Simulation summary

formula & space group & system & method & remark & result & measured \\
\hline
Cs2K3AuO2Te & P-4m2 & - & PBEsol & - & elastic constant C33 52.81 GPa; elastic constant C44 5.14 GPa; VRH Poisson's ratio 0.325; polycrystalline longitudinal sound velocity 2.838 km s⁻¹; transverse wave speed cT in a polycrystalline solid 1.446 km s⁻¹; Debye temperature from elastic constants 150.6 K & - \\
Co₂NiPtAl₄ & Pmm2 & - & HISS & doubtful & volume 12 Å3/atom & - \\
ScSiSe₃ & R3̄ & - & r2SCAN+D3(BJ) & - & formation energy from the elements -1.2 eV/atom & - \\
HfTi₂Se₆ & C2/m & (001) biaxial strain, ε = -1.6% & r2SCAN & - & a-axis length 12.43 angstrom; unit-cell parameter b 4.811 angstrom; cell length c 8.338 angstrom; volumetric mass density 5.758 g/cc; mean nearest-neighbour distance 2.535 angstrom; distance from titanium to the closest atom in its first coordination shell 2.505 angstrom & - \\
PbSnZn₂Te₄ & R3m & - & LDA & - & N(E) within ~0.2 eV of EF 0.162 states/eV per atom & - \\
InSc₃N₄ & R3m & - & evGW0@r2SCAN & - & calculated electronic band gap 2.6 eV & - \\
Li₂PbSnS₂Se₂ & P2 & (001) biaxial strain, ε = +1.5% & r2SCAN & - & calculated electronic band gap 2.2 eV & - \\
C4H10Cl2N10Zn & C2/c & at 12 GPa & HISS & - & conduction-band effective mass 3.45 m_0 & - \\
hcp nickel & - & strained +0.75% in shear between [0001] and [11̄00] & r2SCAN & - & N(E) within ~0.2 eV of EF 1.513 states/eV per atom; average vF 2.730 10⁵ m/s; spin polarization near the Fermi level -80.66 %; maximum spin magnetic moment on a single atom 0.721 μ_B; strain energy Es 0.104 meV per atom; shear component of the stress tensor 0.437 GPa & unstrained Ni (Fm-3m): ordered moment 0.6 μB (for Ni, reduced to saturation at 0 K) \\
YAlC & Cmcm & - & PBEsol & without LO-TO splitting & maximum zone-center phonon frequency (no LO-TO splitting) 609 1/cm & - \\
MnRh₂Cd₄ & P4/mmm & using the MnRh₂Ga₄ cell parameters & LDA & - & N(E) within ~0.4 eV of EF 0.583 states/eV per atom; maximum spin magnetic moment on a single atom 3.057 μ_B & - \\
potassium azide & R3̄m & - & rMS-RPBEl & - & hole conductivity effective mass (directional harmonic mean) 2.906 m_0 & - \\
Cs₂WOBr₅ & I4mm & - & r2SCAN+rVV10 & doubtful: it includes the strain energy of another functional's geometry & formation energy from the elements -1.7 eV/atom & - \\
Al₃InS₄F₄ & P3m1 & - & SevenNet-0+D3(BJ) (machine-learned potential) & - & formation energy from the elements -1.8 eV/atom & - \\
Zr₂FeGaC & P4/mmm & - & r2SCAN+rVV10 & not the ground state & volume 16 Å3/atom & - \\
β-Mn2V2O7 & C2/m & - & PBEsol & doubtful: it relaxed to a cell whose proportions differ from the given one's by over 8% & net magnetization 0.9 μB/atom & - \\